We ran r²SCAN on tetragonal CdHgTe2 in P4/mmm ((1+1) SL) and found that its volume is 28.3 Å³/atom. We ran r2SCAN+D3(BJ) on an ultrathin sheet of Po3Bi2 (untwisted bilayer, Po over a subsurface Po site of the other layer) and found that its electron affinity is 4.47 eV. When orthorhombic Au2Ga in Pnma is calculated with r²SCAN (remark: doubtful: the cells may differ in a second way, such as a distortion that only some of them made, so their differences needn't come from the stated change), the density of states within about 0.4 eV of the Fermi level is 0.252 states/eV per atom. When orthorhombic SnPbO2 in Pma2 ((1+1) SL) is calculated with GW (G₀W₀@r2SCAN), the calculated band gap is 2.19 eV. We ran GGA-PBEsol on GeO2 in I41/amd and found that its density is 5.508 g/cm³, its mean distance to the nearest neighbour is 1.878 Å, its lattice constant a is 3.722 Å, its lattice constant c is 9.106 Å and its mean distance from Ge to its 6 nearest neighbours is 1.895 Å. Experiment gives GeO2 (amorphous) a density of 3.63 g/cm³ (290 K). When orthorhombic PtGe2 in Pnnm is calculated with HISS, the volume is 17.2 Å³/atom. In experiments on it, the volume is 17.39 Å³/atom (diffraction). When monoclinic Zr8TeSe2S in Cm ((1+1) SL) is calculated with GFN1-xTB (tight binding), the volume is 26.8 Å³/atom. We ran PET-OMat-S (machine-learned potential) on hexagonal Ti2SeS in P-6m2 ((3+3) SL) and found that its volume is 16.0 Å³/atom. We ran optB88-vdW on TaMoC2 in P-6m2 (2 + 2 superlattice) (remark: doubtful: it includes the strain energy of another functional's geometry) and found that its formation energy is -0.29 eV/atom. When BeCu2SiSe2S2 in Amm2 (1 + 1 superlattice) is calculated with PET-MAD-S 1.6 (machine-learned potential), the bulk modulus is 74 GPa. We ran r²SCAN on orthorhombic Hf2ZnN in Cmcm and found that its formation energy is -1.09 eV/atom. We ran GGA-PBEsol on cubic MnCo2Sn in Fm-3m and found that its density of states within about 0.4 eV of the Fermi level is 0.441 states/eV per atom, its spin polarisation near the Fermi level is 48.82 % and its largest spin moment on one atom is 3.146 μB. Experimentally, MnCo2Sn (Fm-3m) has an ordered moment of 3.6 μB (L2_1, for Mn).